trigonal Ba2SnTe3 (space group P-3m1, trigonal); PET-OMat-S (machine-learned potential); bulk modulus 31 GPa
Ni7Zn (space group Fm-3m); MACE-MPA-0 (machine-learned potential); bulk modulus 189 GPa
K2NiCl4 (space group P4/mmm); PBEsol; bulk modulus 15 GPa
tetragonal BaLaO2Cl (space group P4mm, tetragonal); PBEsol; bulk modulus 42 GPa
PtCoO2 delafossite; PBEsol; bulk modulus 270 GPa
trigonal RbMgInBr6 (space group P312, trigonal); HSE06; bulk modulus 14 GPa
trigonal ordered Mg0.5Hg0.25Zn0.25Te (space group P3m1, trigonal); PET-OMat-S (machine-learned potential); bulk modulus 35 GPa
rhombohedral ordered Cd0.6Zn0.4Te (space group R3m, rhombohedral); Stillinger-Weber (force field); bulk modulus 47 GPa
tetragonal W2RuIr (space group I4/mmm, tetragonal); PBEsol; bulk modulus 347 GPa
monoclinic TaNb4W (space group C2/m, monoclinic); PET-MAD-S 1.6 (machine-learned potential); bulk modulus 124 GPa
tetragonal CdCN2 (space group I-42d, tetragonal); PET-OMat-S (machine-learned potential); bulk modulus 47 GPa
rhombohedral LaNi2Ge (space group R-3m, rhombohedral); PET-OMat-S (machine-learned potential); bulk modulus 92 GPa
orthorhombic Y2Ni2Cu (space group Immm, orthorhombic); r2SCAN; bulk modulus 99 GPa
tetragonal ZnIn6SnN8 (space group P-42m, tetragonal); PET-OMat-S (machine-learned potential); bulk modulus 119 GPa
TaNbMo2 (space group P4/mmm); PBEsol; bulk modulus 243 GPa
zircon-type ScVO4; PET-OMAD-S (machine-learned potential); bulk modulus 152 GPa; vs measured: bulk modulus 178 GPa (zircon, 300 K, high-pressure powder XRD)